Calculated properties

When CsCl-type LuAu is calculated with MACE-MPA-0 (machine-learned potential), the average volume per atom is 22.0 Å³/atom. Experimentally, it has a volume of 21.35 Å³/atom (diffraction).

We ran PBEsol on AlInN2 [R-3m] and found that its average volume per atom is 10.4 Å³/atom.

We ran PBE on defect chalcopyrite HgIn2Te4 [I-4] and found that its average volume per atom is 37.1 Å³/atom. When HgIn2Te4 (I-4) is measured, the volume is 33.81 Å³/atom (diffraction).

When CaC2-type LaC2 (under biaxial strain of +1% in the (001) plane) is calculated with SevenNet-0 (machine-learned potential), the average volume per atom is 17.4 Å³/atom. In the lab, unstrained LaC2 (I4/mmm) shows a volume of 16.95 Å³/atom (diffraction).

We ran PBE on Ca4Se3S [Pm-3m] and found that its average volume per atom is 26.0 Å³/atom.

When GaBP2 [P-4m2] is calculated with PBEsol, the average volume per atom is 15.5 Å³/atom.

We ran AM05 on TlCd [P4/mmm] and found that its average volume per atom is 25.4 Å³/atom.

When NbWMo2 [Fm-3m] is calculated with PET-MAD-S 1.6 (machine-learned potential), the average volume per atom is 16.3 Å³/atom.

When CuZnO2 [I-42d] is calculated with SevenNet-0 (machine-learned potential), the average volume per atom is 12.1 Å³/atom.

When AlB2-type YB2 is calculated with PBEsol, the average volume per atom is 11.8 Å³/atom. In experiments on it, the volume is 11.98 Å³/atom (diffraction).

We ran vdW-DF-cx on fcc Cu and found that its average volume per atom is 11.4 Å³/atom. In experiments on it, the volume is 11.60 Å³/atom (diffraction).

We ran PBEsol on Zr2TaC2N [P-3m1] and found that its average volume per atom is 11.8 Å³/atom.